With vdW-DF3-opt2, we obtain for Ca2MgTe3 (space group P-3m1, #164) a CBM effective mass of 0.38 m_e.

Calculations on K2NaInF6 (space group I4/m, #87) (on the lattice of Rb2NaInF6) with DFT-PBEsol (remark: without LO-TO splitting) yield a maximum zone-center phonon frequency (no LO-TO splitting) of 478 cm-1.

Calculations on CaBi2SnO6 (space group R3) (at 6 GPa) with DFT-r2SCAN yield an ε(0) of 39.5.

Calculations on AgPt5 (space group P4/mmm) with DFT-r2SCAN yield a mean atomic volume of 15.6 Å³ per atom.

With mTASK, we obtain for YBi3O4Se2 (space group Amm2) (-0.5% biaxial strain in the (001) plane) a computed minimum vertical band gap of 2.950 eV.

With vdW-DF3-opt2, we obtain for Ag3TlTiS4 (space group P-43m, #215) a mean atomic volume of 25.4 Å³ per atom.

With DFT-PBEsol, we obtain for AlInGa2S4Se2 (space group P1, #1) (remark: doubtful: it relaxed to a cell whose proportions differ from the given one's by over 8%) a bulk modulus B of 31 GPa.

Calculations on AgCu8 (space group I4/mmm, #139) with DFT-HSE06 yield an E_f of 0.03 eV/atom.

With PET-MAD-S 1.6 (machine-learned potential), we obtain for Ba2Zn2SiSn (space group P-6m2, #187) a minimum optical phonon frequency ω_min at the Γ point (imaginary modes negative) of 63.37 cm-1.

Calculations on BaSrAu4O4 (space group I-4m2, #119) with DFT-PBEsol yield an E_f of -1.13 eV/atom.

Calculations on NiGe (space group Pmmn) with DFT-PBEsol yield an electronic density of states near the Fermi level (within about 0.2 eV) of 0.324 states/eV per atom and an avg. Fermi velocity vF of 5.863 10⁵ m/s.

With DFT-HSE06, we obtain for Fr2AuCl5 (space group P4/mmm) (remark: doubtful: it relaxed to a cell whose proportions differ from the given one's by over 8%) a computed electronic band gap of 1.37 eV.

With DFT-PBEsol, we obtain for AgAuIn2 (space group Amm2, #38) a minimum optical phonon frequency ω_min at the Γ point (imaginary modes negative) of 46.24 cm-1.

Calculations on MgTiAg4 (space group Cmmm, #65) with DFT-HSE06 yield an electronic density of states near the Fermi level (within about 0.4 eV) of 0.350 states/eV per atom.

Calculations on LaPtGa (space group P6_3/mmc, #194) with vdW-DF2 yield an E_f of -1.07 eV/atom.

Calculations on Al5Sn (space group Cmmm) with WC yield an electronic density of states near the Fermi level (within about 0.2 eV) of 0.408 states/eV per atom.

With DFT-HSE06, we obtain for Li2SiS3 (space group Cmc21) (at 8 GPa) a computed minimum vertical band gap of 4.394 eV.

Calculations on Sc2S (space group P4/nmm, #129) with DFT-r2SCAN yield an a of 3.662 angstrom, a cell length c of 9.174 angstrom, a volumetric mass density of 3.292 g/cm^3, a mean nearest-neighbour (NN) spacing of 2.546 angstrom, a minimum distance from Sc to its nearest neighbors of 2.535 angstrom and a distance from scandium to the furthest atom in its first coordination sphere of 2.596 angstrom.

With WC, we obtain for Ca2Mg3La (space group P4/mmm, #123) (remark: doubtful: it includes the strain energy of another functional's geometry) an E_f of -0.08 eV/atom.

Calculations on Al7P2As3N2 (space group R3m, #160) with DFT-HSE06 yield a computed electronic band gap of 0.19 eV.

Calculations on Co2Ge2Si (space group P-3m1) with r2SCAN-L yield an E_f of -0.07 eV/atom.

Calculations on SrMg2Ti2O7 (space group Imm2) with DFT-PBEsol yield a minimum optical phonon frequency ω_min at the Γ point (imaginary modes negative) of -129.2 cm-1, a mean high-frequency relative permittivity of 5.001 and a polarization-averaged long-wavelength refractive index of 2.236.

With DFT-PBEsol, we obtain for B-tantalum pentoxide (space group C2/c, #15) a mean atomic volume of 12.0 Å³ per atom. As measured, Ta2O5 (Pmmm) has a volume of 12.73 Å³/atom (diffraction).

With HISS, we obtain for Ag2Al5 (space group C2/m) (on the lattice of Co2Al5) an electronic density of states near the Fermi level (within about 0.2 eV) of 0.245 states/eV per atom.